Simulation summary

Q: What does r2SCAN+rVV10 give for Ag2Sc4O7 in P63/mmc?
A: The calculated band gap is 2.74 eV.

Q: What does r2SCAN meta-GGA give for Li6CaBiSb2 in Immm (non-spin-polarized)?
A: The energy of formation is -0.71 eV/atom.

Q: What does r2SCAN+rVV10 give for AlVO2(OH)2 in C2/m?
A: The volume is 8.5 Å³/atom.

Q: What does AMSET without the carriers' screening of phonons (r2SCAN's bands fitted to HSE06's, with spin-orbit coupling) give for Cu3TaTe2Se2 in F-43m (temperature: 900, bands: hse06, carriers: electrons, doping: 19)?
A: The Seebeck coefficient with 10¹⁹ electrons per cm³ at 900 K by AMSET is -549 μV/K, the peak power factor with electrons at 900 K by AMSET is 10.5 μW/(cm K²), the peak power factor with electrons at 900 K by AMSET along the best axis is 10.5 μW/(cm K²), the ratio of the best axis's peak power factor with electrons at 900 K by AMSET to the worst axis's at that doping is 1.0 and the peak figure of merit with electrons at 900 K for an assumed lattice is 0.79.

Task: estimate the r2SCAN meta-GGA result for MgZn4Be3Te8 in P-4.
Answer: shear modulus 27 GPa and Young's modulus 70 GPa

Task: estimate the HSE06 hybrid DFT result for wurtzite GaSb in P63mc.
Answer: calculated least direct gap 0.70 eV, density 5.50 g/cm³ and energy above competing phases 12 meV/atom
As measured, GaSb (P63mc) has a band gap of 0.84 eV (nanostructure, monochromated valence EELS onset). As measured, GaSb (zincblende, F-43m) has a density of 5610 kg/m³ (298 K).

Task: estimate the r2SCAN meta-GGA result for a (01-18)-oriented surface of Cu9Zn5 in R-3m.
Answer: work function 4.61 eV

Task: estimate the r2SCAN+rVV10 result for W4Al3B4 in Immm.
Answer: shear modulus 165 GPa and Young's modulus 408 GPa

Q: What does r2SCAN+rVV10 give for a (041)-oriented surface of K2PdP2 in Cmcm?
A: The surface energy is 0.41 J/m2.

Q: What does r2SCAN meta-GGA give for Hg2GeSe4 in I-42m?
A: The electronic permittivity by r2SCAN is 8.41.

Task: estimate the r2SCAN+rVV10 result for Cd5Ga2Sb2S5 in Imm2.
Answer: volume 25.9 Å³/atom

Task: estimate the r2SCAN+rVV10 result for YAg3Te3 in P-31m.
Answer: calculated band gap 1.38 eV

Task: estimate the r2SCAN meta-GGA result for Tm19S24 in C2/m.
Answer: volume 22.2 Å³/atom

Task: estimate the G0W0@r2SCAN result for Ba2BiHfO6 in Fm-3m.
Answer: narrowing of the bands at the Fermi level by G0W0 from r2SCAN -5 %, occupied bandwidth by G0W0 from r2SCAN 0.98 eV and quasiparticle weight Z at the Fermi level by G0W0 from r2SCAN 0.58

Q: What does r2SCAN+rVV10, without spin-orbit coupling, averaged at 300 K give for Zn3AsI3 in Pmm2?
A: The mean hole mass is 0.44 mₑ.

Task: estimate the r2SCAN+rVV10 result for a (103)-oriented surface of RhBi3 in Pnma.
Answer: surface energy 0.48 J/m2